SevenNet-l3i5 (machine-learned potential) gives ScLaBiAlO6 (space group R3) a volume of 13 Å³ per atom.

rev-vdW-DF2 predicts that rhombohedral Ge2BiSbTe5 (space group R3m) (under biaxial strain of -0.5% in the (0001) plane) has a volume of 31 Å³ per atom.

GGA-PBE gives tetragonal RbWN2F (space group P4/mmm) a volume of 14 Å³ per atom.

LAK gives hexagonal ordered Hf0.5Zr0.5N (space group P-6m2) a volume of 12 Å³ per atom.

When unstrained W (Im-3m) is measured, the volume is 15.85 Å³/atom (diffraction). rVV10 predicts that bcc W (under biaxial strain of -1.5% in the (001) plane) has a volume of 16 Å³ per atom.

LDA gives monoclinic ordered Sn0.25Ge0.5Si0.25O2 (space group C2/m) (under biaxial strain of +1.5% in the (001) plane) a volume of 9 Å³ per atom.

PBE+D3(BJ) gives trigonal ordered Ti0.5Zr0.5S2 (space group P-3m1) (under biaxial strain of +2.4% in the (0001) plane) a volume of 21 Å³ per atom.

EAM (force field) predicts that L11 NiCu has a volume of 11 Å³ per atom.

GGA-PBEsol predicts that trigonal Ti3GeO8 (space group P3m1) (under biaxial strain of +1% in the (11-20) plane) has a volume of 24 Å³ per atom.

GFN1-xTB (tight binding) gives SiGe (space group Ama2) a volume of 23 Å³ per atom.

MACE-MPA-0 (machine-learned potential) gives orthorhombic ordered Ba0.5Sr0.5TiO3 (space group Amm2) a volume of 13 Å³ per atom.

PET-OMat-S (machine-learned potential) gives orthorhombic W3TaSi8 (space group Immm) a volume of 14 Å³ per atom.